1. RbAuI3 in C2/m, monoclinic: r2SCAN+rVV10 atomic volume 40 Å³/atom; vs measured: volume 40.85 Å³/atom (295 K, diffraction)
2. Sb2(AsO4)(PO4) in P-1, triclinic: DD-r2SCANH with spin-orbit coupling calculated E_gap 6.2 eV
3. Sc2TaWC4 in R-3m, rhombohedral: r²SCAN calculated density 9.16 g/cm³, formation energy ΔEcp relative to the most competing phases -7 meV per atom, E_coh 7.46 eV per atom, DOS(EF) 0.29 per eV per atom
4. ThAsF in P4/nmm, temperature: 300: PET-OMat, anharmonic (SCPH), on a structure that the potential relaxed and DFT didn't lowest static mode wavenumber in the superlattice at 300 K from SCPH using a machine-learned force field 32 cm-1, SCPH static frequency of the lowest cell-doubling phonon at 300 K with an MLIP 32 cm-1, anharmonicity measure σ^A at 300 K (SCPH, MLIP) 0.26, F_vib(300 K, SCPH, MLIP) -30.8 meV per atom, minimum T with no imaginary phonon modes (SCPH + MLIP) 0.0 K
5. SbSeI (antimony selenoiodide) in C2/m, monoclinic: r2SCAN+rVV10 (remark: without LO-TO splitting) highest phonon wavenumber at q = 0 (without LO–TO splitting) 209 cm-1; vs measured: SbSeI (Pnma): highest zone-centre phonon 207 cm⁻¹ (film, Raman)
6. K2Rh3S6 in P-31m, trigonal: r2SCAN, from the Fermi surface average plasma frequency 1.57 eV
7. Sr4SbBr5 in Immm: r2SCAN+rVV10 magnetization M 0.0 μ_B/atom
8. Th2Al2B9 in I4/mmm, tetragonal: r²SCAN solar absorptance αs (flat surface) 42 %, localized surface plasmon resonance quality factor −ε1/ε2 at 555 nm 0.00, R(555 nm) 44 %, luminous transmittance in daylight (10 nm film) 38 %, variation of reflectance R with polarisation at 555 nm 9 points, Ep,mid/Ep,max of the three principal plasma energies 1
9. Tm4RhHg3 in Im-3m, cubic: r²SCAN (remark: 4f moments left out) magnetization M 0.0 μ_B/atom
10. SrSnSe2 in Pm, monoclinic: r2SCAN+rVV10 ΔHf -1.4 eV per atom
11. Ba2BiSbO6 in R-3: DD-r2SCANH with spin-orbit coupling calculated E_gap 3.3 eV
12. low-temperature orthorhombic sodium cyanide in Pmmn, orthorhombic: HSE06 magnetization M 0.0 μ_B/atom
13. Sn2(BF4)Cl3 in P31m, trigonal: the Bethe-Salpeter equation (on r2SCAN's bands) S1 exciton binding energy (BSE) 0.305 eV, energy of the first bright exciton relative to the lowest singlet exciton 0.000 meV
14. Sc2CI2 in R-3m, rhombohedral: HSE06 calculated E_gap 0.8 eV
15. NaLiBi2 in Fm-3m, cubic: r2SCAN+rVV10 smallest principal plasma frequency ħω_p 8.74 eV, solar absorptance αs (flat surface) 4 %, localized surface plasmon resonance quality factor −ε1/ε2 at 800 nm 10.53, Ep,mid/Ep,max of the three principal plasma energies 1
16. CaPt2Ga7 in I4/mmm, tetragonal: r²SCAN ΔHf -0.5 eV per atom
17. TlPSe2S in P42/mnm, tetragonal: r²SCAN ion-clamped dielectric constant 7.31
18. ThNi2Si2 in I4/mmm, tetragonal: r2SCAN, from the optical spectrum ωp,intra 4.74 eV
19. Sn3(BO3)F3 in R3, rhombohedral: HSE06 calculated direct band gap 3.52 eV
20. HgTaS2 in P-6m2, hexagonal: vdW-DF-cx ΔHf -0.8 eV per atom
21. ScRh3C in Pm-3m, cubic: r²SCAN ΔHf -0.5 eV per atom
22. RbAsH2 in Amm2: r²SCAN calculated direct band gap 2.29 eV
23. PtHf2Se4S2 in P3m1, temperature: 300: r2SCAN+D4 κ_lat along the highest-conductivity axis (T = 300 K, r2SCAN+rVV10) 23.8 W m-1 K-1, smallest eigenvalue of the κL tensor at 300 K (r2SCAN-BTE) 0.57 W m-1 K-1, r2SCAN+rVV10 anisotropy ratio (max/min) of the lattice thermal conductivity at 300 K 42.0, isotopically pure average lattice thermal conductivity at 300 K (r2SCAN, BTE) 16.48 W m-1 K-1, mean phonon Γ/ω (r2SCAN+vdW, 300 K) 1.9 %, r2SCAN BTE coherent share of κ_lat at 300 K 1 %
24. pyrite-type osmium ditelluride: r2SCAN+rVV10 atomic volume 22 Å³/atom; vs measured: volume 21.81 Å³/atom (diffraction)